Calculated properties

formula, space group, case, experiment, method, remark, result
SiGe, Amm2, +2.4% biaxial strain in the (100) plane, -, DFT-r2SCAN, -, V/N 22.3 Å³ per atom
Hg2SSe, "P3m1, No. 156", -, -, MACE-MPA-0 (machine-learned potential), -, bulk modulus B 43 GPa
LiVNBr, "P-6m2, No. 187", constrained to the LiVNCl lattice, -, PBE+D3(BJ), -, mean distance to the closest neighbouring atom 2.156 Å; average Br-site bond length (3 nearest neighbors) 2.489 Å
Sn3N4, P31c, -, "Sn3N4 (γ, spinel, Fd-3m): shear modulus 64 GPa (nanoindentation)", PET-OMat-S+D3(BJ) (machine-learned potential), -, VRH shear modulus G 42.15 GPa; Young's modulus (Voigt–Reuss–Hill average) 110.9 GPa; C11 162.6 GPa; C12 79.15 GPa; C13 64.83 GPa; C33 157.0 GPa
TiGeSiN4, "Pm, No. 6", -, -, DFT-PBE, -, electron effective mass 1.36 m₀
tetragonal BiOBr, P4/nmm, +1.5% uniaxial strain along [100], unstrained BiOBr (P4/nmm): volume 20.64 Å³/atom (diffraction), r²SCAN+D4, -, V/N 21.1 Å³ per atom
CuMo3, "R-3m, No. 166", -, -, SevenNet-0 (machine-learned potential), -, lowest zone-centre optic mode frequency (negative when imaginary) 47.45 cm-1
InGa2SbAs2, P3m1, -, -, SevenNet-l3i5 (machine-learned potential), -, "C44 19.63 GPa; Hill-averaged Poisson ratio 0.292; empirically estimated Vickers hardness 3.231 GPa; longitudinal sound velocity vl (polycrystalline) 3.716 km/s; speed of sound (shear waves, polycrystal) 2.015 km/s; elastic Debye temperature θD 221.4 K"
wurtzite GaAs, -, -, "GaAs (zincblende, F-43m): band gap 1.43 eV", PBE0, -, calculated minimum vertical band gap 1.660 eV
NbZrN2, "P3m1, No. 156", -, -, DFT-PBE, -, electronic density of states near the Fermi level (within about 0.2 eV) 0.710 states/eV per atom; mean Fermi velocity ⟨vF⟩ 2.874 10⁵ m/s
SnSiO4, "Cmmm, No. 65", external pressure of 6 GPa, -, SevenNet-0 (machine-learned potential), -, V/N 10.0 Å³ per atom
Hg3AsSe4I, -, "sheet, +2% biaxial strain in its plane", -, DFT (LDA), doubtful, electron affinity χ 3.77 eV
rock-salt CaTe, -, -, -, DFT-PBE, -, static εr 13.0
Ga4PAs2Sb, "Pmm2, No. 25", -, -, DFT-PBEsol, -, V/N 23.4 Å³ per atom
SnHgSe2, "Cm, No. 8", +1% (001) biaxial strain, -, PET-OMat-S+D3(BJ) (machine-learned potential), -, V/N 26.4 Å³ per atom
Mo2SSe3, P3m1, -, -, GFN1-xTB (tight binding), doubtful: it relaxed to a cell whose proportions differ from the given one's by over 8%, V/N 19.6 Å³ per atom